Calculated properties

We ran PBE on Sc2GaAlO6 (R3) (+1.5% shear strain between [0001] and [1-100]) (remark: doubtful) and found that its reciprocal of the direction-averaged inverse hole effective mass is 1.571 mₑ. When Ta2NbO6 (P-3m1) is calculated with MACE-MPA-0 (machine-learned potential) (remark: doubtful: it relaxed to a cell whose proportions differ from the given one's by over 8%), the frequency of the lowest Γ-point optical mode (negative values denote imaginary frequencies) is 62.22 cm⁻¹. When Ga2BP2Sb (P3m1) is calculated with PBE, the bulk elastic modulus is 70 GPa. We ran PBE on cubic CsO4Cl (F-43m) (remark: without LO-TO splitting) and found that its highest-frequency Γ mode without LO–TO splitting is 1013 cm⁻¹. We ran GW (G0W0 from PBEsol) on CuBr (P63/mmc) and found that its calculated minimum direct energy gap is 1.152 eV. As measured, CuBr (zinc blende, F-43m) has a band gap of 3.05 eV (298 K). We ran r²SCAN on Sr2N (R-3m) (keeping the Ca2N lattice) and found that its mean nearest-neighbour (NN) spacing is 2.496 Å and its average distance from the Sr site to its 3 nearest neighbors is 2.496 Å. We ran PW91 on GaInNiLa (Cmmm) and found that its electronic DOS in a window of about ±0.2 eV centered on the Fermi energy is 0.748 states/eV per atom. When ordered Sn0.5Si0.5C (P63mc) (+1.5% uniaxial deformation along [11-20], cell otherwise fixed) is calculated with PBE+D3, the calculated energy gap is 1.5 eV. When bcc Fe ((111) plane strained biaxially by +1.5%) is calculated with PBEsol, the V/N is 11 Å3/atom. Experimentally, unstrained Fe (Im-3m) has a volume of 11.78 Å³/atom (298 K, diffraction). When W2HfSi6 (C222) is calculated with r²SCAN, the calculated density is 9.317 g/cm^3, the mean nearest-neighbour (NN) spacing is 2.549 Å, the length of lattice vector a is 4.803 Å, the cell length b is 8.144 Å, the unit-cell edge length c is 6.513 Å and the average distance from the W site to its 10 nearest neighbors is 2.674 Å. When fcc Cu (at 6 GPa) is calculated with LAK, the electronic DOS in a window of about ±0.2 eV centered on the Fermi energy is 0.284 states/eV per atom and the mean magnitude of the group velocity on the Fermi surface is 11.55 10⁵ m/s. We ran HSE06@PBE on ZnBeS2 (P3m1) and found that its calculated minimum direct energy gap is 4.281 eV. We ran PBEsol on HfPN3 (Amm2) and found that its θD^el is 459.5 K. When CdI2-type HfS2 ((0001) plane strained biaxially by +2%) is calculated with HSE06@PBE, the calculated minimum direct energy gap is 2.809 eV. When a sheet of TiSn2S3Se3 (-1% uniaxial strain along a shortest lattice vector) is calculated with r²SCAN, the mean nearest-neighbour (NN) spacing is 2.524 Å, the separation of the outermost nuclei along the surface normal is 2.961 Å, the minimum first-shell distance around S is 2.387 Å, the distance from S to its farthest first-shell neighbor is 2.630 Å and the lateral strain ε_lat (in-plane) is 0.327 %. We ran PBE on Ti2BaSrO6 (Fm-3m) and found that its length of lattice vector a is 7.966 Å, its calculated density is 5.475 g/cm^3 and its mean nearest-neighbour (NN) spacing is 2.156 Å. When NbTiO4 (P-4m2) is calculated with r²SCAN+rVV10, the electronic DOS in a window of about ±0.2 eV centered on the Fermi energy is 0.595 states/eV per atom, the spin polarization around the Fermi energy is 97.93 % and the maximum local spin moment is 0.526 μB. We ran PBE on cubic InP (F-43m) ((001) plane strained biaxially by +2%) (remark: doubtful: the gap is so narrow that the bands may be inverted) and found that its CBM effective mass is 0.03 mₑ. In experiments on unstrained InP (F-43m), the electron mass is 0.077 m_e (at Γ). When MoSeTe (Pm) (+0.8% biaxial strain in the (001) plane) is calculated with rev-vdW-DF2, the length of lattice vector a is 5.957 Å, the cell length b is 3.445 Å, the unit-cell edge length c is 13.61 Å, the calculated density is 7.194 g/cm^3, the mean nearest-neighbour (NN) spacing is 2.610 Å and the minimum first-shell distance around Se is 2.544 Å. When Al5AgMoW (P4/mmm) is calculated with r²SCAN, the V/N is 15 Å3/atom. When Ag3Pt (Pm-3m) ((001) plane strained biaxially by +0.75%) is calculated with SevenNet-l3i5 (machine-learned potential) (remark: without LO-TO splitting), the highest-frequency Γ mode without LO–TO splitting is 165 cm⁻¹. We ran HSE06 on Ge3TiO8 (C2/m) and found that its calculated minimum direct energy gap is 3.804 eV. When Rh2O3(II)-type In2O3 ((001) plane strained biaxially by +1%) is calculated with r²SCAN, the V/N is 13 Å3/atom. When unstrained In2O3 (R-3c) is measured, the volume is 12.61 Å³/atom (diffraction). When TlEuSSe (R3m) (keeping the YbTlSSe lattice) is calculated with revPBE, the magnetization M is 1.6 Bohr magnetons per atom.